calcite-type nickelous carbonate was studied in vdW-DF2 (remark: in its own antiferromagnetic order), where its net spin moment equals 0.00 μB per atom.
Within DFT-r2SCAN, titanium trisulphide (P2_1/m) is found to have an energy of cohesion of 4.52 eV atom⁻¹.
K2AgIn3Se6 (C2/c) was studied in MS2, where its E_form equals -0.76 eV atom⁻¹.
Pt2B (P63/mmc) was studied in revPBE, where its atomic volume equals 13.2 Å³/atom.
Within DFT-PBEsol, ZrSeS (P3m1) is found to have an E_form of -1.46 eV atom⁻¹.
perovskite RbMnF3 (Pm-3m) was studied in RPBE, where its μ_spin(Mn) equals 4.25 μB.
Within DFT-PBEsol, euclase (BeAlSiO4(OH)) is found to have a high-frequency dielectric constant ε∞ of 2.92.
Within HSEsol, diruthenium trisilicide (Pbcn) is found to have a calculated band-gap energy of 1.09 eV. When Ru2Si3 (Pbcn) is measured, the band gap is 1.1 eV (300 K).
CaNb2O6 (Pbcn) was studied in RPBE (remark: of the electrons alone, at long wavelengths), where its refractive index equals 2.13 and its optical birefringence equals 0.160. When it is measured, the refractive index is 2.19 (along c, immersion in S-Se melts).
α-silver gallate (R-3m) was studied in BEEF-vdW, where its G (polycrystalline average) equals 43.4 GPa, its isotropic modulus of elasticity E equals 117 GPa, its isotropic Poisson's ratio equals 0.346, its elastic modulus C11 equals 209 GPa, its elastic modulus C12 equals 76.4 GPa and its elastic modulus C13 equals 57.9 GPa.
Within vdW-DF2, A15 V3Ir is found to have an atomic volume of 14.5 Å³/atom. In experiments on V3Ir (Pm-3n), the volume is 13.70 Å³/atom (diffraction).
CsCl-type rhodium aluminide was studied in DFT (LDA), where its atomic volume equals 12.8 Å³/atom.